Computed values

A disordered solid solution of TixZr1−xS2 (x = 0.487) (P-3m1) was studied in r2SCAN+rVV10, where its volume per atom equals 21.1 Å³/atom.

A random alloy of In0.369Ga0.631P (F-43m) was studied in r2SCAN+rVV10, where its volume per atom equals 21.9 Å³/atom.

Hf4CN3 (Pm-3m) was studied in DFT-r2SCAN, where its volume per atom equals 11.8 Å³/atom.

Within r2SCAN+rVV10, AlPSSe3 (P1) is found to have a volume per atom of 24.9 Å³/atom.

AuGdNi4 (F-43m) was studied in DFT-r2SCAN, where its volume per atom equals 14.0 Å³/atom.

Within DFT-r2SCAN, In2Pt2Sr3 (Pbcm) is found to have a volume per atom of 27.9 Å³/atom.

A random alloy of Fe0.25Ti0.75Pt3 (Pm-3m) was studied in DFT-r2SCAN, where its volume per atom equals 15.0 Å³/atom.

Within r2SCAN+rVV10, a disordered solid solution of PbxV1−xO (x = 0.75) (P4/nmm) is found to have a volume per atom of 18.5 Å³/atom.

Within DFT-r2SCAN, BaGaIn (C2/m) is found to have a volume per atom of 29.2 Å³/atom.

Within DFT-r2SCAN, a random alloy of Hf0.233Zn0.767Rh (Pm-3m) is found to have a volume per atom of 14.1 Å³/atom.

A disordered solid solution of GaSb1−xPx (x = 0.378) (F-43m) was studied in r2SCAN+rVV10, where its volume per atom equals 25.0 Å³/atom.

CuLaSTe (P21/c) was studied in DFT-r2SCAN, where its volume per atom equals 23.8 Å³/atom. Measurements on CuLaSTe (P21/c) find a volume of 23.46 Å³/atom (153 K, diffraction).

A disordered solid solution of ZrxY1−xSi (x = 0.233) (Cmcm) was studied in DFT-r2SCAN, where its volume per atom equals 20.7 Å³/atom.

Within DFT-r2SCAN, O5SrTiV (C2/c) is found to have a volume per atom of 12.9 Å³/atom.

Within DFT-r2SCAN, a disordered solid solution of ScxY1−xN (x = 0.892) (Fm-3m) is found to have a volume per atom of 11.7 Å³/atom.

Within r2SCAN+rVV10, PPdSr6 (C2/m) is found to have a volume per atom of 43.6 Å³/atom.